formula  symmetry  system  method  remark  result  observed
PdNi3Ge4  Pm  at 1.5 GPa  PBE  -  cell length a 5.489 Å; b-axis length 3.506 Å; lattice parameter c 5.952 Å; theoretical density 8.306 g/cm3; ⟨dNN⟩ 2.389 Å; min. Ni–1NN distance 2.325 Å  -
Au  -  -  r2SCAN  -  DOS near EF (about ±0.2 eV) 0.272 states/eV per atom; mean magnitude of the group velocity on the Fermi surface 14.08 10⁵ m/s  -
CaCdSSe  Pmm2  -  LDA  -  computed band gap 1.59 eV  -
intermetallic Hf4AgCu  C2/m  -3% uniaxial strain along [001], other dimensions held  PBEsol  doubtful  energy relative to the unstrained structure 11.32 meV atom⁻¹  -
molybdenum telluride (MoTe2)  Pa-3  -  PBE  -  net magnetic moment μ 0.67 μ_B/atom  -
BAl7N8  P3m1  -  LAK  -  computed band gap 4.76 eV  -
vanadium cobalt nitride (V4Co4N)  Imm2  -2% uniaxial strain along [010]  PBEsol  -  DOS near EF (about ±0.2 eV) 1.198 states/eV per atom; spin polarisation of the electronic states near the Fermi level -9.45 %; maximum site-projected spin moment 0.361 μB; energy relative to the unstrained structure 1.462 meV atom⁻¹; uniaxial tensile stress (negative in compression) -2.164 GPa  -
TaNb3O8  Cmmm  -  PBEsol  -  DOS near EF (about ±0.4 eV) 0.474 states/eV per atom  -
Ca3BN3  P4/mmm  +2.25% uniaxial strain along [100]  HSE06@PBE  -  computed band gap 1.52 eV  -
GaN  P63/mmc  at 1.5 GPa  r2SCAN+rVV10  -  volume per atom 14.6 Å³/atom  GaN (P63mc) at ambient pressure: volume = 11.52 Å³/atom (diffraction)
3C-GeC  -  +1.2% uniaxial strain along [111]  GFN1-xTB (tight binding)  -  energy relative to the unstrained structure 1.714 meV atom⁻¹; uniaxial tensile stress (negative in compression) 3.664 GPa  -
GaP  F-43m  on the lattice of GaAs  PET-OMAD-S (machine-learned potential)  without LO-TO splitting  maximum zone-center phonon frequency (no LO-TO splitting) 298 cm^-1  unstrained GaP (zinc blende, F-43m): highest zone-centre phonon = 367 cm⁻¹ (Raman spectroscopy)
VTi2ZrN4  P2/m  +1% biaxial strain in the (010) plane  PET-OMat-S (machine-learned potential)  -  volume per atom 10.2 Å³/atom  -
ordered Cd0.5Zn0.5S0.75Se0.25  P3m1  -  PBEsol  -  conduction-band effective mass 0.12 m_e  -
Ga2AlBAs4  Pm  +1.5% uniaxial strain along [100]  PBE+D3(BJ)  -  volume per atom 20.4 Å³/atom  -
NaLaTi2O6  P4/mmm  -  PBE  doubtful  conduction-band effective mass 0.60 m_e  -
intermetallic MnFePtNi9  P4mm  -  PET-OMat-S (machine-learned potential)  -  bulk elastic modulus 185 GPa  -
Sc3BBi  Pm-3m  -  PBEsol  -  E_form -0.61 eV atom⁻¹  -
Cd2ZnS2Se  P3m1  +2.4% uniaxial strain along [11-20]  PBE  -  cell length a 4.138 Å; lattice parameter c 10.12 Å; theoretical density 4.714 g/cm3; ⟨dNN⟩ 2.484 Å; min. Zn–1NN distance 2.351 Å; longest Zn–X distance (X = first-shell neighbor) 2.540 Å  -
potassium scandium hafnium oxide (KScHf2O6)  Pmm2  -  r2SCAN  -  computed band gap 3.33 eV  -
gallium aluminum phosphide (GaAl5P6)  Cm  -  GLLB-SC  doubtful  conduction-band effective mass 0.34 m_e  -
ZnCl2  R-3m  -  HSE03  -  computed band gap 5.44 eV  -
Cd2Sb2O5  P-3m1  -  rev-vdW-DF2  -  cell length a 3.461 Å; lattice parameter c 12.79 Å; theoretical density 6.861 g/cm3; ⟨dNN⟩ 2.306 Å  -
anti-Ruddlesden-Popper Sr4Sb2O  -  -  SevenNet-l3i5+D3(BJ) (machine-learned potential)  -  bulk elastic modulus 43 GPa  -
calcium tin oxide (CaSnO2)  Pmma  -  SCAN  -  conduction-band effective mass 0.27 m_e  -
C  -  2D sheet, +0.8% biaxial strain in its plane  r2SCAN  -  ⟨dNN⟩ 1.430 Å; vertical distance between the top and bottom atoms 0.000 Å; min. C–1NN distance 1.430 Å; longest C–X distance (X = first-shell neighbor) 1.430 Å  -
WGeSi  Cmcm  +0.8% uniaxial strain along [100]  SCAN  -  volume per atom 14.1 Å³/atom  -
gallium aluminum nitride (Ga5AlN6)  P3m1  +0.5% uniaxial strain along [11-20]  PBEsol  -  computed band gap 2.11 eV  -
ordered CsSn0.5Ge0.5Cl3  Pm  -  r2SCAN  -  E_form -1.58 eV atom⁻¹  -
aluminum niobium nitride (Al3Nb3N8)  P-6  -  SevenNet-l3i5 (machine-learned potential)  -  bulk elastic modulus 134 GPa  -
lanthanum boride (LaB6)  Pm-3m  -  r2SCAN+rVV10  -  DOS near EF (about ±0.2 eV) 0.123 states/eV per atom  -
hafnium vanadium silicide (HfVSi2)  R-3m  -  PET-OMat-S (machine-learned potential)  -  volume per atom 15.7 Å³/atom  -